Computed values

Sn3N4 (P31c, trigonal) | PBEsol | bulk modulus: 118 GPa; vs measured: Sn3N4 (Fd-3m): bulk modulus = 158 GPa (powder, high-pressure X-ray diffraction in argon)
RuPt (P4/mmm), -1.6% biaxial strain in the (001) plane | PBEsol | volume: 13.9 Å³ per atom
ZrTiSi2 (P2_1/m, monoclinic) | r2SCAN | density of states within about 0.2 eV of the Fermi level: 0.263 states/eV per atom
LaBiAl2O6 (R32, rhombohedral), +2% biaxial strain parallel to (0001) | PBEsol | volume: 11.1 Å³ per atom
Si2GeSn (P3m1, trigonal) | PBEsol | density of states within about 0.2 eV of the Fermi level: 0.221 states/eV per atom
Li2TaNbO6 (R-3, rhombohedral) | PBE | electron effective mass: 0.63 electron masses
Zr5CN4 (I4/m) | PET-OMat-S (machine-learned potential) (remark: without LO-TO splitting) | highest zone-center phonon: 561 cm⁻¹
PbIn2Te4, nanosheet | HSE06 | electron affinity: 5.20 eV